r2SCAN meta-GGA gives CrB (Cmcm) (+2% uniaxial strain along [010]) (remark: without LO-TO splitting) a top zone-centre optical mode of 836 1/cm.

DFT-LDA gives N3Sc2Y (C2/m) (remark: without LO-TO splitting) a top zone-centre optical mode of 625 1/cm.

DFT (PBEsol) gives wurtzite BeO (P63mc) (+1% uniaxial strain along [11-20]) (remark: without LO-TO splitting) a top zone-centre optical mode of 867 1/cm. In experiments on unstrained BeO (bromellite, P63mc), the highest zone-centre phonon is 1097 cm⁻¹ (Raman).

DFT (PBEsol) predicts that PtSiTi (F-43m) (remark: without LO-TO splitting) has a top zone-centre optical mode of 295 1/cm.

DFT (PBEsol) predicts that BiCu4LiO4 (C2) (remark: without LO-TO splitting) has a top zone-centre optical mode of 609 1/cm.

MACE-MPA-0 (machine-learned potential) gives LiNa2O4Sb (P-6m2) (ε_biax = -1% in the (0001) plane) (remark: without LO-TO splitting) a top zone-centre optical mode of 797 1/cm.

EAM (force field) predicts that Pt2Al3 (P-3m1) (remark: without LO-TO splitting) has a top zone-centre optical mode of 313 1/cm.

rev-vdW-DF2 gives ordered Sn0.5Ge0.5O2 (Cmmm) (at 7.5 gigapascals) (remark: without LO-TO splitting) a top zone-centre optical mode of 774 1/cm.

DFT (PBEsol) predicts that Cs3TaNb2O9 (P4mm) (remark: without LO-TO splitting) has a top zone-centre optical mode of 905 1/cm.

GFN1-xTB (tight binding) predicts that ordered Mo0.75W0.25S2 (Imm2) (remark: doubtful: it relaxed to a cell whose proportions differ from the given one's by over 8%; without LO-TO splitting) has a top zone-centre optical mode of 429 1/cm.

DFT (PBEsol) gives O6Pb2SiTi (Fm-3m) (remark: without LO-TO splitting) a top zone-centre optical mode of 773 1/cm.

PBE+D3(BJ) gives GaO3Sc (P3m1) (using the AlScO3 cell parameters) (remark: without LO-TO splitting) a top zone-centre optical mode of 730 1/cm.

GFN1-xTB (tight binding) gives an atomically thin sheet of ordered W0.5Mo0.5Se2 (uniaxial strain of +2.25% in the sheet plane, transverse to the shortest primitive vector, no Poisson relaxation) (remark: without LO-TO splitting) a top zone-centre optical mode of 304 1/cm.

DFT (PBE) gives ZnF2 (Pbcn) (remark: without LO-TO splitting) a top zone-centre optical mode of 477 1/cm. Measurements on ZnF2 (P42/mnm) find a highest zone-centre phonon of 522 cm⁻¹ (polarized Raman scattering at room temperature).

DFT (PBE) predicts that rock salt scandium arsenide (ε_biax = -1% in the (001) plane) (remark: without LO-TO splitting) has a top zone-centre optical mode of 248 1/cm.

r2SCAN meta-GGA predicts that CsCl-type rubidium bromide (remark: without LO-TO splitting) has a top zone-centre optical mode of 78 1/cm. As measured, RbBr (Fm-3m) has a highest zone-centre phonon of 88 cm⁻¹ (film, far-infrared transmission).

PET-MAD-S 1.6 (machine-learned potential) gives C5Nb3WZr (R3m) (remark: without LO-TO splitting) a top zone-centre optical mode of 638 1/cm.

PET-MAD-S 1.6 (machine-learned potential) predicts that InAlP2 (P-4m2) (-0.8% biaxial strain in the (001) plane) (remark: without LO-TO splitting) has a top zone-centre optical mode of 412 1/cm.

PET-MAD-S 1.6+D3(BJ) (machine-learned potential) gives Sb2Te3 (R-3m) (-1.5% biaxial strain in the (0001) plane) (remark: without LO-TO splitting) a top zone-centre optical mode of 185 1/cm. When unstrained Sb2Te3 (rhombohedral, R-3m) is measured, the highest zone-centre phonon is 165 cm⁻¹ (Raman spectroscopy).

PBE+D3(BJ) gives InN (indium nitride) (F-43m) (remark: without LO-TO splitting) a top zone-centre optical mode of 450 1/cm. When InN (F-43m) is measured, the highest zone-centre phonon is 457 cm⁻¹ (film, Raman scattering).

PET-OMAD-S (machine-learned potential) gives Ga2AlAs2Sb (Imm2) (remark: without LO-TO splitting) a top zone-centre optical mode of 349 1/cm.

r2SCAN meta-GGA gives C4HfTa3 (Pm-3m) (remark: without LO-TO splitting) a top zone-centre optical mode of 659 1/cm.

DFT (PBE) gives AgIrMoNb (Pmm2) (remark: without LO-TO splitting) a top zone-centre optical mode of 240 1/cm.

MACE-MPA-0 (machine-learned potential) gives CoGeNi3Si3 (Pm) (remark: without LO-TO splitting) a top zone-centre optical mode of 359 1/cm.